Simulation summary

## Pd3Lu [Pm-3m]
GGA-PBEsol results
average volume per atom: 16.2 Å3/atom
experiment: volume = 16.35 Å³/atom (diffraction)

## WTiC2 [Pmm2]
r²SCAN results
Voigt-Reuss-Hill Poisson ratio ν_VRH: 0.295
polycrystalline longitudinal sound velocity: 6.802 km/s
S-wave velocity of the polycrystalline material: 3.666 km/s
Debye temperature (elastic): 554.5 K